First-principles data

Hf2TeSeH2Br2 in Pm by HSE06+D3 → onset of strong absorption (10 per μm) 2.775 eV, reflectance at 589 nm 24.34 %, refractive index at 589 nm 2.947, extinction coefficient at 589 nm 0.000, refractive index at 193 nm 2.344, extinction coefficient at 193 nm 1.827
CaMg2Ir in Cmcm by GGA-PBEsol → density of states within about 0.2 eV of the Fermi level 0.403 states/eV per atom
Ru7Co in Fm-3m, +1.6% equibiaxial strain in (001), other strain components zero by HSE12 → computed band gap 0.00 eV
PdPb in Cmcm by GGA-PBEsol → volume 21.5 Å³/atom
ordered SrMgSn0.25Ge0.75 in Pm by r²SCAN → density 4.064 g/cm³, mean distance to the nearest neighbour 2.990 Å, lattice constant a 7.935 Å, lattice constant b 4.672 Å, lattice constant c 8.645 Å, β of the conventional cell 90.37 °
Sc2Se3 in Fddd, -2% biaxial strain parallel to (001) by r²SCAN → computed smallest direct gap 0.794 eV; vs experiment: unstrained Sc2Se3 (Fddd): band gap 2.13 eV
ordered K0.5Na0.5BiTi2O6 in Amm2 by HSE → computed band gap 4.02 eV
Mg3CuTi4N8 in P1 by r²SCAN → volume 11.3 Å³/atom
BeSe2 in Pnnm by optB86b-vdW → formation energy -0.31 eV/atom
ordered Hf0.75Ti0.25SSe in P-3m1 by LDA (remark: doubtful: it includes the strain energy of another functional's geometry) → formation energy -1.45 eV/atom
La3AuN3 in P4/mmm by r²SCAN → lattice constant a 3.767 Å, lattice constant c 9.108 Å, density 8.424 g/cm³, mean distance to the nearest neighbour 2.343 Å, shortest distance from N to its first shell of neighbours 2.093 Å, longest distance from N to its first shell of neighbours 2.664 Å
USb2 in P4/nmm, +1% [110] uniaxial strain by PET-OMat-S (machine-learned potential) → volume 27.2 Å³/atom; vs experiment: unstrained USb2 (P4/nmm): volume 26.59 Å³/atom (diffraction)
Ga2Al2NP3 in Cm, +1% biaxial strain parallel to (100) by DD-RSH-CAM → computed smallest direct gap 1.235 eV
MnN2Se2 in P-3m1, +1.5% biaxial strain parallel to (0001) by r²SCAN+rVV10 → net magnetic moment 0.60 μB/atom
Ti3Nb2V2 in C2/m by GGA-PBEsol → lowest optical phonon at the zone centre (negative if imaginary) 74.32 cm⁻¹
NbMnPtAl in F-43m by GGA-PBEsol → lowest optical phonon at the zone centre (negative if imaginary) 149.2 cm⁻¹
Sc4RhCu2In in R-3m, at 16 gigapascals by r²SCAN → volume 16.2 Å³/atom
Zr4Si2CN in P-3m1 by HSE → formation energy -1.05 eV/atom
TaPt2Cu in P4/mmm by PET-OMat-S (machine-learned potential) → elastic constant C44 103.2 GPa, Poisson's ratio (Hill average) 0.331, longitudinal speed of sound in a polycrystal 4.115 km/s, transverse speed of sound in a polycrystal 2.069 km/s, elastic Debye temperature 279.1 K
GdPd2Si2 in I4/mmm, -4.5% [001] uniaxial strain by CHGNet 0.3.0 (machine-learned potential) → volume 17.4 Å³/atom
Ti2Mg3Al3 in Pmmm by MACE-MPA-0 (machine-learned potential) → volume 17.6 Å³/atom
WV2S2Se4 in P3m1, +1.5% shear strain between [11-20] and [1-100] by rev-vdW-DF2 → computed band gap 0.00 eV
ordered Ga0.6Al0.4P0.8Sb0.2 in R3m, -1.5% biaxial strain parallel to (11-20) by GGA-PBEsol → reflectance at 589 nm 36.55 %, refractive index at 589 nm 4.033, extinction coefficient at 589 nm 0.305, refractive index at 193 nm 1.173, extinction coefficient at 193 nm 2.714
SnNbMoS6 in P3m1 by LDA (remark: doubtful: it includes the strain energy of another functional's geometry) → formation energy -0.77 eV/atom